Simulation summary

A15 Nb<sub>3</sub>Au, [111] axis strained uniaxially by -3% / r²SCAN / a-axis length: 5.205 Å / volumetric mass density: 11.22 g/cc / average nearest-neighbor distance ⟨d<sub>NN</sub>⟩: 2.676 Å / minimum first-shell distance around Nb: 2.603 Å / maximum distance from Nb to its first-shell neighbors: 3.280 Å / mean ε<sub>trans</sub>: 1.223 % [observed: unstrained Nb3Au (Pm-3n): a = 5.203 Å]